Calculations on BaSr (Cmmm) with DFT (PBEsol) (remark: without LO-TO splitting) yield a highest Γ-point phonon frequency of 91 1/cm.

Calculations on LiTlInNbTe4 (I222) with PET-OMat-S (machine-learned potential) (remark: without LO-TO splitting) yield a highest Γ-point phonon frequency of 265 1/cm.

Measurements on unstrained Mg2GeO4 (Fd-3m) find a highest zone-centre phonon of 777 cm⁻¹ (powder, Raman). Calculations on Mg2GeO4 (magnesium orthogermanate) (Imma) (-1% strain applied along the [001] axis) with PET-OMat-S (machine-learned potential) (remark: without LO-TO splitting) yield a highest Γ-point phonon frequency of 754 1/cm.

Calculations on AgCuIn2Te4 (I-4) (at 3 GPa) with PET-OMat-S+D3(BJ) (machine-learned potential) (remark: without LO-TO splitting) yield a highest Γ-point phonon frequency of 195 1/cm.

Experimentally, Cu2ZnSnSe4 (I-4) has a highest zone-centre phonon of 236 cm⁻¹ (powder, Raman). Calculations on kesterite CZTSe (I-4) with r2SCAN meta-GGA (remark: without LO-TO splitting) yield a highest Γ-point phonon frequency of 225 1/cm.

Calculations on Li2BaHfO4 (I-42m) (on the lattice of Li2BaTiO4) with MACE-MPA-0 (machine-learned potential) (remark: without LO-TO splitting) yield a highest Γ-point phonon frequency of 682 1/cm.

Calculations on Sc3O (P6322) with DFT (PBEsol) (remark: without LO-TO splitting) yield a highest Γ-point phonon frequency of 362 1/cm.

With DFT (PBEsol), we obtain for Fr2TlGaCl6 (Fm-3m) (at the lattice parameters of Fr2TlInCl6) (remark: without LO-TO splitting) a highest Γ-point phonon frequency of 261 1/cm.

With r2SCAN meta-GGA, we obtain for CoPtF6 (R-3) (-1.6% biaxial strain in the (10-10) plane) (remark: without LO-TO splitting) a highest Γ-point phonon frequency of 567 1/cm.

Calculations on Ba2Co2OSe2F2 (I4/mmm) with SevenNet-l3i5 (machine-learned potential) (remark: without LO-TO splitting) yield a highest Γ-point phonon frequency of 249 1/cm.

Calculations on Ti4TaV3Mn2 (Amm2) with r2SCAN meta-GGA (remark: without LO-TO splitting) yield a highest Γ-point phonon frequency of 318 1/cm.

With HSE06 hybrid DFT, we obtain for LaGa3 (Pmmn) (remark: without LO-TO splitting) a highest Γ-point phonon frequency of 190 1/cm.

Calculations on Mn7Ir (I4/mmm) with r2SCAN meta-GGA (remark: doubtful; without LO-TO splitting) yield a highest Γ-point phonon frequency of 251 1/cm.

With PET-MAD-S 1.6 (machine-learned potential), we obtain for CGe9Si2 (P3m1) (remark: without LO-TO splitting) a highest Γ-point phonon frequency of 626 1/cm.

With DFT-LDA, we obtain for B1 scandium monosulfide (+1.2% strain applied along the [110] axis) (remark: without LO-TO splitting) a highest Γ-point phonon frequency of 342 1/cm.

As measured, unstrained LiO (P63/mmc) has a highest zone-centre phonon of 790 cm⁻¹ (powder, Raman). With AM05, we obtain for LiO (lithium peroxide) (P42/mnm) (-1.6% strain applied along the [100] axis) (remark: without LO-TO splitting) a highest Γ-point phonon frequency of 863 1/cm.

With rVV10+SOC, we obtain for CsY2TlTe4 (P-6m2) (remark: without LO-TO splitting) a highest Γ-point phonon frequency of 182 1/cm.

Calculations on ZrMoN2 (P-6) with PET-OMAD-S (machine-learned potential) (remark: without LO-TO splitting) yield a highest Γ-point phonon frequency of 687 1/cm.

With HSE06 hybrid DFT, we obtain for CaAg2Ge2 (I4/mmm) (-1% strain applied along the [110] axis) (remark: without LO-TO splitting) a highest Γ-point phonon frequency of 265 1/cm.

Calculations on Na6OS2 (P-3m1) with SevenNet-l3i5+D3(BJ) (machine-learned potential) (remark: without LO-TO splitting) yield a highest Γ-point phonon frequency of 419 1/cm.

Calculations on BaCd5 (P6/mmm) with DFT (PBEsol) (remark: without LO-TO splitting) yield a highest Γ-point phonon frequency of 155 1/cm.

Calculations on Ti3Cr2Si2C7 (R3m) with SevenNet-l3i5 (machine-learned potential) (remark: without LO-TO splitting) yield a highest Γ-point phonon frequency of 819 1/cm.

With r2SCAN meta-GGA, we obtain for Hf5Al (Cmmm) (remark: without LO-TO splitting) a highest Γ-point phonon frequency of 250 1/cm.

Calculations on In3BSbAs3 (Amm2) with DFT (PBEsol) (remark: without LO-TO splitting) yield a highest Γ-point phonon frequency of 513 1/cm.

Calculations on MAX-phase Mo2GaC with HSE06 hybrid DFT (remark: without LO-TO splitting) yield a highest Γ-point phonon frequency of 645 1/cm.

Measurements on GaS (P63/mmc) find a highest zone-centre phonon of 357.6 cm⁻¹ (β, 298 K, A1g mode, Raman). Calculations on beta-gallium(II) sulfide (P63/mmc) with rVV10 (remark: without LO-TO splitting) yield a highest Γ-point phonon frequency of 343 1/cm.

Calculations on SnC (tin carbide) (Imm2) (at the lattice parameters of GeC) with r2SCAN meta-GGA (remark: without LO-TO splitting) yield a highest Γ-point phonon frequency of 1361 1/cm.

With HSE06+D3, we obtain for Sc2CF2 (R-3m) (+2.25% equibiaxial strain in (0001)) (remark: without LO-TO splitting) a highest Γ-point phonon frequency of 667 1/cm.

With MACE-MPA-0 (machine-learned potential), we obtain for CsNa2Bi (Pmmn) (-1.5% [010] uniaxial strain, lateral dimensions fixed) (remark: without LO-TO splitting) a highest Γ-point phonon frequency of 171 1/cm.

In the lab, CdS (F-43m) shows a highest zone-centre phonon of 246 cm⁻¹ (film, 4.1 nm, 100 K, in situ resonant Raman). With r2SCAN+D4, we obtain for CdS (P42/mnm) (-2.4% uniaxial strain along [110]) (remark: without LO-TO splitting) a highest Γ-point phonon frequency of 319 1/cm.

With r2SCAN meta-GGA, we obtain for Cu2HgTiS4 (I-42m) (remark: without LO-TO splitting) a highest Γ-point phonon frequency of 408 1/cm.

Experimentally, unstrained PbSe (Fm-3m) has a zone-centre TO phonon of 5.4 meV, or 43.6 cm⁻¹ (far-infrared reflection). Calculations on clausthalite (lead selenide) (+1.8% [001]/[110] shear strain) with DFT (PBEsol) (remark: without LO-TO splitting) yield a highest Γ-point phonon frequency of 57 1/cm.